Calculated properties

Calculations on BiVK₂O₆ (space group P4/mmm) (at 4 GPa) with WC yield a V/N of 13.0 Å^3/atom. Calculations on PtAgW₂ (space group Pmm2) with PET-OMat-S (machine-learned potential) yield a V/N of 16.0 Å^3/atom. Calculations on Bi₄Mn₃O₆F₆ (space group I4̄3m) with PBE+U yield a V/N of 17.0 Å^3/atom. In the lab, PbTiO3 (P4mm) shows a volume of 12.67 Å³/atom (158 K, diffraction). With optB88-vdW, we obtain for tetragonal perovskite lead titanate a V/N of 13.7 Å^3/atom. Calculations on CSi9 (space group I-4m2) with DFT-PBEsol yield a V/N of 17.8 Å^3/atom. As measured, unstrained C (Fd-3m) has a volume of 5.67 Å³/atom (diffraction). With PET-OMat-S+D3(BJ) (machine-learned potential), we obtain for diamond (carbon) (+2% biaxial strain in the (110) plane) a V/N of 5.8 Å^3/atom. Calculations on ordered Sn₀.₂₅Si₀.₇₅ (space group P3m1) (at 2 GPa) with GFN1-xTB (tight binding) yield a V/N of 23.5 Å^3/atom. Calculations on CoNiB (space group Ima2) (+1.6% biaxial strain in the (001) plane) with DFT-PBEsol yield a V/N of 8.5 Å^3/atom. When unstrained Ag5PS4Cl2 (Amm2) is measured, the volume is 21.53 Å³/atom (diffraction). With DFT-PBEsol, we obtain for Ag₅PS₄Cl₂ (space group Amm2) (+2% uniaxial strain along [001]) a V/N of 20.6 Å^3/atom. When AgCl (Fm-3m) is measured, the volume is 21.33 Å³/atom (diffraction). Calculations on TlI-type AgCl (space group Cmcm) with DFT-r2SCAN yield a V/N of 20.4 Å^3/atom. With GFN1-xTB (tight binding), we obtain for AgC₆ (space group P6/mmm) a V/N of 13.3 Å^3/atom. Calculations on SrAl2TiO6 (space group R32) (at 1.5 GPa) with rigid-ion Morse (force field) yield a V/N of 10.5 Å^3/atom. In the lab, RbBr (Fm-3m) at ambient pressure shows a volume of 40.65 Å³/atom (diffraction). With DFT-r2SCAN, we obtain for rock salt rubidium bromide (at 4 GPa) a V/N of 34.7 Å^3/atom. Calculations on SnZrBa₂O₆ (space group Fm3̄m) with DFT-r2SCAN yield a V/N of 14.6 Å^3/atom. As measured, NiSi2 (Fm-3m) has a volume of 13.17 Å³/atom (diffraction). With DFT-r2SCAN, we obtain for nickel disilicide (space group Fm3̄m) a V/N of 13.1 Å^3/atom. With DFT (LDA), we obtain for TiSi₂O₆ (space group C222) (+2% biaxial strain in the (001) plane) a V/N of 15.4 Å^3/atom. Experimentally, MgNb2O6 (Pbcn) has a volume of 11.31 Å³/atom (diffraction). With DFT-PBEsol, we obtain for magnesium niobate (space group P4₂/mnm) a V/N of 11.3 Å^3/atom. With PET-MAD-S 1.6 (machine-learned potential), we obtain for Al₃Ga₃P₅As (space group Pmm2) (-0.5% uniaxial strain along [100]) a V/N of 20.7 Å^3/atom. With DFT-r2SCAN, we obtain for Au₄N₃F₃ (space group C2) a V/N of 14.5 Å^3/atom. Calculations on TaNbO5 (space group Pm) (-1% uniaxial strain along [001]) with MACE-MPA-0 (machine-learned potential) yield a V/N of 14.3 Å^3/atom. Calculations on Al₂NiPt (space group Pmn2₁) with DFT-PBE yield a V/N of 14.1 Å^3/atom. When LaAlO3 (Pm-3m) is measured, the volume is 11.11 Å³/atom (diffraction). With SevenNet-0 (machine-learned potential), we obtain for LaAlO3 (space group Imma) a V/N of 11.1 Å^3/atom. Calculations on In₂BP₂As (space group P3̄m1) with DFT (LDA) yield a V/N of 17.0 Å^3/atom. Calculations on MgTe3 (space group P-421m) with DFT-r2SCAN yield a V/N of 36.1 Å^3/atom. Calculations on NiPtGeSi (space group Pmn2₁) with DFT-PBE yield a V/N of 14.7 Å^3/atom. Calculations on ordered Ge₂.₅Sn₀.₅N₄ (space group I4̄) with DFT (LDA) yield a V/N of 11.6 Å^3/atom. Calculations on CaMnAsBi (space group I4/mmm) with MACE-MPA-0 (machine-learned potential) yield a V/N of 24.9 Å^3/atom. With PET-MAD-S 1.6 (machine-learned potential), we obtain for Sn₃CuHf₅ (space group P6₃/mcm) (-2.4% uniaxial strain along [0001]) a V/N of 19.9 Å^3/atom. Experiment gives unstrained AgSbS2 (C2/c) a volume of 23.17 Å³/atom (diffraction). With DFT-PBEsol, we obtain for silver antimony sulfide (space group Pmmm) (+1.6% biaxial strain in the (001) plane) a V/N of 24.2 Å^3/atom. With SevenNet-0 (machine-learned potential), we obtain for MoZrN₂ (space group P6̄m2) (+1% biaxial strain in the (10-10) plane) a V/N of 10.9 Å^3/atom. With DFT-PBEsol, we obtain for ordered PbS₀.₅Te₀.₅ (space group P4/mmm) a V/N of 29.8 Å^3/atom. With DFT-PBE, we obtain for Ho2PrCr6Bi6 (space group C2) a V/N of 25.3 Å^3/atom.